Computed values

Compound	Space group	System	Functional	Remark	ω_max(Γ) [cm-1]	experiment
MnBa2O2Cl2	I4/mmm	-	r²SCAN+rVV10	not the ground state; without LO-TO splitting	402	-
HfTa2C2Si	I4mm	-	DFT-PBEsol	without LO-TO splitting	646	-
L12 PdCu3	Pm-3m	at 4.5 GPa	DFT-HSE06	without LO-TO splitting	244	-
SiSSe	Ima2	pressurized to 2 GPa	HSE06+D3	without LO-TO splitting	608	-
calcium niobium oxide CaNb2O6	C2/m	-	vdW-DF	without LO-TO splitting	825	CaNb2O6 (Pbcn): highest zone-centre phonon = 904 cm⁻¹ (powder, FT-Raman at room temperature)
MoAl4 intermetallic	I4/m	-	DFT-PBEsol	without LO-TO splitting	376	-
B4NP3	P3m1	-	DFT-PBEsol	without LO-TO splitting	950	-
GaAuSiSe4	I-4	-	PET-OMAD-S (machine-learned potential)	without LO-TO splitting	404	-
SbRh3	Pm-3m	+2.4% biaxial strain parallel to (001), zero out-of-plane strain	PET-OMat-S (machine-learned potential)	without LO-TO splitting	192	-
TiZn	P4/nmm	on the lattice of TiAg	DFT-PBEsol	without LO-TO splitting	231	-
MoSi2-type PdTi2	-	-	MACE-MPA-0 (machine-learned potential)	without LO-TO splitting	322	-
Ca4AsTe2Cl	I4/mmm	in the Ca4SbTe2Cl lattice	DFT-r2SCAN	without LO-TO splitting	213	-
titanium platinum silicide Ti2PtSi2	Immm	-	DFT-PBEsol	without LO-TO splitting	528	-
strontium zinc oxide Sr3ZnO	Pm-3m	-	SevenNet-0 (machine-learned potential)	without LO-TO splitting	195	-
1T-SnS2	-	pressurized to 3 GPa	r²SCAN+D3(BJ)	without LO-TO splitting	351	SnS2 (P-3m1) at ambient pressure: highest zone-centre phonon = 339 cm⁻¹ (single crystal, room-temperature far-infrared reflectivity)
ordered Cd0.6Hg0.4Se	R3m	+0.5% biaxial strain parallel to (10-10)	Stillinger-Weber (force field)	without LO-TO splitting	253	-
Sc3MnIn2 intermetallic	P4/mmm	-	DFT-r2SCAN	doubtful; without LO-TO splitting	207	-
cobalt gallium germanide Co4Ga3Ge	P4/mmm	+1% [110] uniaxial strain, lateral dimensions fixed	DFT-r2SCAN	without LO-TO splitting	247	-
BiSI	P21/m	in the BiSBr lattice	rVV10	without LO-TO splitting	254	BiSI (orthorhombic paraelectric, Pnma): highest zone-centre phonon = 285 cm⁻¹ (film, Raman)
CaZnSn	P63mc	at 1 GPa	DFT (LDA)	without LO-TO splitting	238	-
francium rubidium tantalum oxide FrRb2TaO4	I-42m	in the FrK2TaO4 lattice	PET-MAD-S 1.6 (machine-learned potential)	without LO-TO splitting	856	-
Ba4Po3S	Pm-3m	-	PET-MAD-S 1.6 (machine-learned potential)	without LO-TO splitting	113	-
ordered Cd0.5Zn0.5Se0.75Te0.25	Pm	+6.75% shear, axes [001] and [010]	Stillinger-Weber (force field)	without LO-TO splitting	306	-
rubidium tungsten fluoride RbWF6	R-3	-	DFT-PBEsol	without LO-TO splitting	677	-
GaLi2BTe4	I-4	-	DFT-r2SCAN	without LO-TO splitting	504	-
ordered ZnS0.5Te0.5	R3m	-	PET-OMat-S (machine-learned potential)	without LO-TO splitting	307	-
PtGeSi	P4/nmm	-	DFT-PBEsol	without LO-TO splitting	344	-
cobalt silicide CoSi2	P4/mmm	-	DFT-r2SCAN	without LO-TO splitting	517	-
Bi2O2Se	Immm	-	DFT-PBEsol	without LO-TO splitting	328	-
ordered Cd0.25Hg0.25Zn0.5S	P3m1	-	PET-OMAD-S+D3(BJ) (machine-learned potential)	without LO-TO splitting	349	-
GaIn2AsSb2	P-4m2	-	DFT-r2SCAN	without LO-TO splitting	218	-
AlGaS2Se	Cm	+0.5% biaxial strain parallel to (100)	HSE12	without LO-TO splitting	504	-